Compound & Space group & Case & Functional & Result & expt. \\
\hline
Ta3V3GaGe & R3, No. 146 & ε_biax = +0.75% in the (10-10) plane & GGA-PBEsol & unit cell dimension c 8.517 Å; density 11.52 g/cm3; mean nearest-neighbor separation 2.529 Å; minimum distance from V to its nearest neighbors 2.452 Å; longest V bond length in the first coordination shell 3.148 Å; strain along the (10-10) plane normal -1.134 % & - \\
K2TaNbO6 & P4/mmm, No. 123 & (110) biaxial strain, ε_∥ = +1%, ε_⊥ = 0 & GGA-PBEsol & strain energy E_s 3.307 meV/atom; ⟨σ_∥⟩ (tension positive) 4.488 GPa & - \\
TiMoN2 & P-6m2, No. 187 & ε_biax = -0.8% in the (0001) plane & LDA & D(E) averaged from about 0.2 eV below to about 0.2 eV above E_F 0.350 states/eV per atom; average Fermi velocity 2.150 10⁵ m/s; strain energy E_s 3.011 meV/atom; ⟨σ_∥⟩ (tension positive) -6.644 GPa & - \\
BiScO3 (bismuth scandate) & P3m1, No. 156 & - & GW (G0W0 from PBE) & calculated electronic band gap 1.90 eV & - \\
PdNiSi2 & P21, No. 4 & uniaxially strained by -2.25% along [001] & GGA-PBEsol & lattice parameter along the a axis 4.519 Å; lattice constant b 4.895 Å; unit cell dimension c 4.560 Å; density 7.291 g/cm3; mean nearest-neighbor separation 2.409 Å; minimum distance from Si to its nearest neighbors 2.394 Å & - \\
TaNb2VO10 & Pm, No. 6 & - & r²SCAN & electron effective mass m* 2.13 m_e & - \\
cubic perovskite calcium titanate & - & - & PBE0 & calculated electronic band gap 4.15 eV & CaTiO3 (Pnma): band gap = 3.4 eV (single crystal) \\
MnFePdNi5 & Amm2, No. 38 & uniaxially strained by -3.6% along [010] & GGA-PBE & net spin moment 1.22 μB/atom & - \\
ordered Si0.5Ge0.5 & P3m1, No. 156 & ε_biax = +0.8% in the (0001) plane & Tersoff (force field) & average volume per atom 21.5 Å³ per atom & - \\
ordered Nb0.5Ta0.5O2 & I-4m2, No. 119 & - & GGA-PBE & average volume per atom 12.0 Å³ per atom & - \\
chalcopyrite In0.5Ga0.5P & I-42d, No. 122 & - & HSE06@PBE & calculated minimum direct band gap 1.949 eV & In0.5Ga0.5P (alloy, F-43m): band gap = 1.9 eV (295 K) \\
W2MoO9 & Cmmm & +3.6% biaxial strain in the (001) plane, other dimensions held & GGA-PBEsol & mean nearest-neighbor separation 1.929 Å; minimum distance from Mo to its nearest neighbors 1.901 Å; longest Mo bond length in the first coordination shell 1.956 Å & - \\
ordered CdS0.5Se0.5 & P3m1, No. 156 & P3m1 site ordering, fraction of unlike pairs = 25% & PET-MAD-S 1.6 (machine-learned potential) & average volume per atom 27.0 Å³ per atom & - \\
In2AlSbAs2 & P3m1, No. 156 & ε_biax = -0.8% in the (0001) plane & GGA-PBEsol & average volume per atom 28.1 Å³ per atom & - \\
TaP & P-6m2 & -1.5% biaxial strain in the (11-20) plane & GGA-PBE & average volume per atom 15.6 Å³ per atom & - \\
Ag9InSnBi & Amm2, No. 38 & - & MACE-MPA-0 (machine-learned potential) & G_VRH 15.00 GPa; VRH Young's modulus 41.77 GPa & - \\